1. fluorite CdF2 (Fm-3m): BEEF-vdW (remark: without LO-TO splitting) highest optical phonon frequency at Γ 283 cm⁻¹ [expt.: highest zone-centre phonon 315 cm⁻¹ (300 K, Raman scattering)]
2. marcasite-type OsP2 (Pnnm): r2SCAN0 a-axis lattice constant 5.072 angstrom, unit-cell edge length b 5.878 angstrom, unit-cell parameter c 2.910 angstrom [expt.: a = 5.101, b = 5.902, c = 2.918 Å (on the paper's own axes)]
3. rhombohedral Bi2Se3 (R-3m): PBE+D3 mean atomic volume 28.3 Å³/atom [expt.: volume 28.38 Å³/atom (diffraction)]
4. cubic KF (Fm-3m): LDA zone-center TO phonon frequency 210 cm⁻¹ [expt.: zone-centre TO phonon 191 cm⁻¹ (300 K, absorption spectra)]
5. cubic GaNb4S8 (F-43m): r2SCAN+D4 net magnetic moment μ 0.00 μB/atom
6. hexagonal Fe2BP3O12 (P6_3/m): r²SCAN mean atomic volume 11.5 Å³/atom [expt.: volume 11.49 Å³/atom (293 K, diffraction)]
7. orthorhombic Ga2SnGeS6 (Fdd2): rVV10 mean atomic volume 24.4 Å³/atom [expt.: volume 23.79 Å³/atom (298 K, diffraction)]
8. C15 YIr2 (Fd-3m): HSE mean atomic volume 17.7 Å³/atom [expt.: volume 17.75 Å³/atom (diffraction)]